Simulation summary

[r²SCAN] Fr2MoOI5 (space group #107), -4.5% strain applied along the [110] axis (remark: not the ground state; without LO-TO splitting): ω_max(Γ) = 982 1/cm
[r²SCAN+D3(BJ)-ATM] LaNbO4 (space group #13) (remark: without LO-TO splitting): ω_max(Γ) = 791 1/cm [experiment: LaNbO4 (C2/c): highest zone-centre phonon = 803 cm⁻¹ (at room temperature, by Raman spectroscopy, on a polycrystal)]
[GGA-PBEsol] Nb3W2Mo (space group P2/m) (remark: without LO-TO splitting): ω_max(Γ) = 249 1/cm
[HSE] NaAgYInI6 (space group #146), under biaxial strain of +2% in the (0001) plane, other dimensions fixed (remark: without LO-TO splitting): ω_max(Γ) = 152 1/cm
[GGA-PBEsol] Ag2CdSiS4 (space group Pmn21), +3.6% shear strain between [010] and [100] (remark: without LO-TO splitting): ω_max(Γ) = 512 1/cm
[HSE] MoZn4 (space group #229) (remark: doubtful; without LO-TO splitting): ω_max(Γ) = 255 1/cm
[MACE-MPA-0 (machine-learned potential)] In4P3Bi (space group P-43m), on the lattice of In4As3Bi (remark: without LO-TO splitting): ω_max(Γ) = 238 1/cm
[SOGGA11] Hg2ZnSeTe2 (space group Imm2), -3.6% uniaxial strain along [100], other dimensions held (remark: without LO-TO splitting): ω_max(Γ) = 179 1/cm